| Crystal | Symmetry | Case | Theory | Remark | Result | measured |
|---|---|---|---|---|---|---|
| Sr₂TiPbO₆ | No. 225 | - | GGA-PBEsol | - | electron effective mass m* 0.38 m_e | - |
| KTaS₃ | No. 160 | - | PBE0 | - | theoretical minimum direct energy gap 3.177 eV | - |
| MoTe₂ | No. 11 | -2.4% biaxial strain in the (001) plane | PBE+D3(BJ) | - | lattice parameter along the a axis 6.183 Å; unit-cell parameter b 3.387 Å; lattice constant c 13.79 Å; theoretical density 8.096 g/cm3; ⟨dNN⟩ 2.723 Å; smallest first-neighbour distance of tellurium 2.695 Å | MoTe2 (1T' monoclinic, P21/m): a = 6.328, b = 3.477 Å (300 K, monoclinic setting, neutron powder diffraction, on the paper's own axes); unstrained MoTe2 (β, monoclinic, P21/m): density 7.67 g/cm³ |
| TiO2 | P3221 | -0.8% uniaxial strain along [1-100] | GGA-PBEsol | - | average volume per atom 20 Å³ per atom | unstrained TiO2 (P42/mnm): volume 10.39 Å³/atom (diffraction) |
| Sc2TlP3 | P-6m2 | - | WC | - | electronic density of states near the Fermi level (within about 0.2 eV) 0.307 states/eV per atom | - |
| Nb₂CN | No. 47 | - | WC | - | theoretical band gap 0.0 eV | - |
| La₂ScAlO₆ | No. 87 | - | r2SCAN meta-GGA | - | lattice parameter along the a axis 5.524 Å; lattice constant c 7.884 Å; theoretical density 6.154 g/cm3; ⟨dNN⟩ 2.037 Å; smallest first-neighbour distance of lanthanum 2.493 Å; largest La–ligand distance in the first coordination shell 2.763 Å | - |
| orthorhombic tridymite (SiO₂) | No. 20 | +2% uniaxial strain along [010] | PBE+D3 | doubtful | harmonic average of the effective mass of holes over crystal directions 2.738 m_e | - |
| Rb2V2CrO7 | P-421m | - | PBE+U | - | total magnetic moment per atom 0.3 μB per atom | - |
| SnCd₂F₆ | No. 65 | - | GGA-PBE | - | average volume per atom 15 Å³ per atom | - |
| ScCdInO4 | Imma | - | MACE-MPA-0 (machine-learned potential) | - | bulk modulus 129 GPa | - |
| wurtzite BeTe | - | -2.25% biaxial strain in the (0001) plane | GGA-PBE | - | one-third of the trace of the high-frequency dielectric tensor 7.622 | unstrained BeTe (zinc blende, F-43m): electronic permittivity 7 (298 K, infrared reflection) |
| Ga₅InP₂As₄ | No. 146 | - | GGA-PBEsol | - | average volume per atom 23 Å³ per atom | - |
| GaB₃P₄ | No. 8 | - | GFN1-xTB (tight binding) | - | average volume per atom 15 Å³ per atom | - |
| Ti₂SiGe | No. 47 | - | GGA-PBE | without LO-TO splitting | ω_max(Γ) 354 cm^-1 | - |
| Mg₂TiSiO₆ | No. 146 | -1% uniaxial strain along [1-100] | GGA-PBE | - | electron effective mass m* 2.18 m_e | - |
| orthorhombic NiSi | No. 62 | -1.6% biaxial strain in the (001) plane | PET-OMat-S (machine-learned potential) | doubtful: it relaxed to a cell whose proportions differ from the given one's by over 8% | E(ε) − E(0) 5.283 meV/atom; direction-averaged in-plane stress σip (positive for tension) -4.445 GPa | - |
| Sc₄In₂GaAlN₈ | No. 8 | +4.5% uniaxial strain along [010] | MACE-MPA-0+D3(BJ) (machine-learned potential) | - | E(ε) − E(0) 20.88 meV/atom; longitudinal stress in uniaxial tension (+) or compression (−) 12.98 GPa | - |
| Ru₂Ni | No. 129 | +2% biaxial strain in the (100) plane | DFT-LDA | - | electronic density of states near the Fermi level (within about 0.2 eV) 1.330 states/eV per atom | - |
| GeS | - | 2D slab, -1% biaxial strain in its plane | MACE-MPA-0 (machine-learned potential) | - | E(ε) − E(0) 1.312 meV/atom; mean normal membrane stress (tension positive) -0.545 N/m | - |
| HfPtS₄ | No. 10 | -0.75% biaxial strain in the (100) plane | r2SCAN+D3(BJ) | - | average volume per atom 20 Å³ per atom | - |
| LiPF₆ | No. 148 | - | GGA-PBEsol | - | static k value 5 | - |
| γ-TiAl | No. 123 | - | GGA-PBEsol | - | average volume per atom 16 Å³ per atom | - |
| L11 CoPt | R-3m | -3% uniaxial strain along [0001] | SevenNet-0 (machine-learned potential) | - | E(ε) − E(0) 9.439 meV/atom; longitudinal stress in uniaxial tension (+) or compression (−) -7.066 GPa | - |